First-principles data

HSE06 run on Al3GaC2O2 (Fmm2, no. 42), +1.6% uniaxial strain along [010] finished: computed minimum vertical band gap = 2.305 eV, E_strain = 2.035 meV/atom, uniaxial stress (tension positive) = 3.561 GPa
r2SCAN+rVV10 run on PbO2 (Pnma) finished: N(E) within ~0.4 eV of E_F = 0.535 states/eV per atom
r2SCAN run on TaPt5 (C2/m, no. 12), +1.5% biaxial strain in the (001) plane finished: N(E) within ~0.2 eV of E_F = 0.627 states/eV per atom, E_strain = 7.244 meV/atom, mean in-plane normal stress in the tension-positive convention = 4.902 GPa
PBEsol run on HfZr3Zn2In2 (I4mm, no. 107) finished: heat of formation = -0.30 eV per atom
HSE06 run on CSi3 (P-6m2), +2.25% biaxial strain in the (0001) plane, other dimensions held finished: lowest ω_opt(Γ) (< 0 if imaginary) = 90.70 cm⁻¹
PBEsol run on NaSrLaBr6 (P3, no. 143) finished: volume per atom = 28.2 A^3/atom
PBEsol run on RbAuH2 (R-3m, no. 166) finished: c13 = 8.50 GPa, c33 = 13.72 GPa, c44 = 2.48 GPa, Poisson's ratio ν_H in the Hill approximation = 0.380, polycrystalline longitudinal sound velocity = 1.714 km/s, transverse elastic wave velocity in the polycrystal = 0.755 km/s
HSE06 run on ZrPdAg2 (I4/mmm, no. 139) finished: volume per atom = 17.6 A^3/atom
HSE06 run on two-layer pseudowollastonite (monocalcium silicate) (C2/c, no. 15), +2% biaxial strain in the (001) plane, other dimensions held finished: computed minimum vertical band gap = 6.391 eV
PET-OMat-S (machine-learned potential) run on Mo2Ru4AgAl (R-3m, no. 166), -3.6% uniaxial strain along [0001] finished: lowest ω_opt(Γ) (< 0 if imaginary) = 109.0 cm⁻¹
r2SCAN run on Zn4S3Se (R3m, no. 160) (remark: without LO-TO splitting) finished: top zone-centre optical mode = 337 cm⁻¹
LDA run on PbZnS2 (R-3m, no. 166) finished: volume per atom = 19.7 A^3/atom
r2SCAN run on Ag2HgSe4 (I41/a) finished: heat of formation = -0.03 eV per atom
r2SCAN+D3(BJ)-ATM run on V3C4 (Immm, no. 71), on the lattice of V3B4 finished: N(E) within ~0.2 eV of E_F = 0.472 states/eV per atom
r2SCAN+SOC run on pseudowollastonite-type strontium metasilicate, +0.8% biaxial strain in the (100) plane finished: computed energy gap = 5.27 eV
PET-MAD-S 1.6 (machine-learned potential) run on Zr2InAl (P4/mmm, no. 123) finished: Voigt–Reuss–Hill shear modulus = 52.08 GPa, E_VRH = 131.7 GPa, c11 = 157.8 GPa, c12 = 68.46 GPa, c13 = 57.78 GPa, c33 = 155.3 GPa
MS-PBEl run on HfVInC (P-3m1, no. 164), on the lattice of TiVInC finished: computed energy gap = 0.00 eV
r2SCAN run on Sn2Ge2STe3 (R3m, no. 160) finished: heat of formation = -0.16 eV per atom
PET-MAD-S 1.6 (machine-learned potential) run on dinickel boride (Ni2B) (I4/mcm, no. 140), at 1.5 GPa finished: lowest ω_opt(Γ) (< 0 if imaginary) = 131.2 cm⁻¹
r2SCAN+D4 run on CuBC4N4 (P-43m), -3% uniaxial strain along [001] finished: lowest ω_opt(Γ) (< 0 if imaginary) = 74.90 cm⁻¹, mean clamped-ion dielectric constant = 3.146, mean long-wavelength refractive index = 1.774, optical birefringence (extraordinary minus ordinary) = -0.033
HSE06 run on Li2AgCl3 (Immm, no. 71) finished: lowest ω_opt(Γ) (< 0 if imaginary) = -91.80 cm⁻¹
MS1 run on Sr2RuAlO6 (Fm-3m, no. 225), +1% biaxial strain in the (001) plane (remark: not the ground state) finished: net magnetic moment μ = 0.30 μ_B/atom
CHGNet 0.3.0 (machine-learned potential) run on beta-tungstia (Pbcn, no. 60), +1% uniaxial strain along [100] (remark: doubtful) finished: volume per atom = 14.5 A^3/atom [experimental value: unstrained WO3 (P21/c): volume 13.24 Å³/atom (diffraction)]
PBEsol run on VCoGa2 (P4/mmm, no. 123) finished: lowest ω_opt(Γ) (< 0 if imaginary) = 159.7 cm⁻¹